Computed values

1. AlGa5As4Sb2 in Pmm2, orthorhombic: HISS calculated width of the largest electronic gap close to E_F 1.442 eV, calculated energy gap between occupied and unoccupied states 1.442 eV
2. 2H-molybdenum(IV) telluride, vanadium substitutional on molybdenum, 1 in 8: hybrid DFT (HSE06) calculated width of the largest electronic gap close to E_F 0.401 eV, calculated energy gap between occupied and unoccupied states 0.286 eV, total spin moment m_s of the cell 1 μB, maximum atom-resolved spin moment 1.425 μB [experiment: undoped MoTe2 (2H hexagonal, P63/mmc): band gap = 0.83 eV]
3. NiTi2O5 in Cmcm, N substituting for O (next to 1 Ni and 3 Ti), 1 in 30: r²SCAN+rVV10 calculated width of the largest electronic gap close to E_F 0.767 eV, calculated energy gap between occupied and unoccupied states 0.458 eV
4. Ba2Lu2O5 in P4/mmm: hybrid DFT (HSE06) calculated width of the largest electronic gap close to E_F 3.454 eV, calculated energy gap between occupied and unoccupied states 3.454 eV
5. Cd3Hg4ZnTe8 in Pm: SCAN0 calculated width of the largest electronic gap close to E_F 1.188 eV, calculated energy gap between occupied and unoccupied states 1.188 eV
6. majindeite (Mo3Mg2O8), Lu_Mg (4-fold site), 1 in 4: hybrid DFT (HSE06) (remark: doubtful: this method may have relaxed the cell to another structure than the given one) calculated width of the largest electronic gap close to E_F 1.311 eV, calculated energy gap between occupied and unoccupied states 0.000 eV
7. ordered In0.625Ga0.375P in R3m, rhombohedral, Al_Ga (site 1 of 3), 16.7% Al: r²SCAN+D4 calculated width of the largest electronic gap close to E_F 1.067 eV, calculated energy gap between occupied and unoccupied states 1.067 eV
8. Ca2ScSbO6 in P21/c, Bi substituting for Sb, 1 in 4: DFT (LDA) calculated width of the largest electronic gap close to E_F 2.595 eV, calculated energy gap between occupied and unoccupied states 2.595 eV
9. bromellite (beryllium monoxide), Ru_Be, 25% Ru: DD-r²SCANH (remark: doubtful) calculated width of the largest electronic gap close to E_F 3.006 eV [experiment: undoped BeO (P63mc): band gap = 10.6 eV]
10. Pb2STe in P-1: hybrid DFT (HSE06) calculated width of the largest electronic gap close to E_F 1.045 eV, calculated energy gap between occupied and unoccupied states 1.045 eV
11. silver nickel gallium fluoride AgNi2GaF8 in Cmmm, orthorhombic, Ga_Ni^{0}, 24-atom cell: DFT (PBEsol) (remark: doubtful) calculated width of the largest electronic gap close to E_F 0.632 eV
12. strontium tungsten oxide SrW2O6 in C2/m, monoclinic, v_O^{0} (site 1 of 2), 27-atom cell: evGW@r²SCAN calculated width of the largest electronic gap close to E_F 2.372 eV, calculated energy gap between occupied and unoccupied states 2.372 eV
13. hexagonal Ga2S3 in P61, B substituting for Ga (site 2 of 2), 1 in 12: DFT (PBEsol) calculated width of the largest electronic gap close to E_F 1.830 eV, calculated energy gap between occupied and unoccupied states 1.830 eV [experiment: undoped Ga2S3 (α): band gap = 3.42 eV (77 K, transmission and reflectivity)]
14. rhombohedral potassium metaniobate in R3m, rhombohedral: DD-r²SCANH calculated width of the largest electronic gap close to E_F 3.963 eV, calculated energy gap between occupied and unoccupied states 3.963 eV
15. ordered Ge6.5Si0.5C in P1, triclinic: hybrid DFT (HSE06) calculated width of the largest electronic gap close to E_F 0.242 eV, calculated energy gap between occupied and unoccupied states 0.242 eV
16. MoLi2OF5 in Cm, monoclinic: hybrid DFT (HSE06) (remark: doubtful) calculated width of the largest electronic gap close to E_F 3.316 eV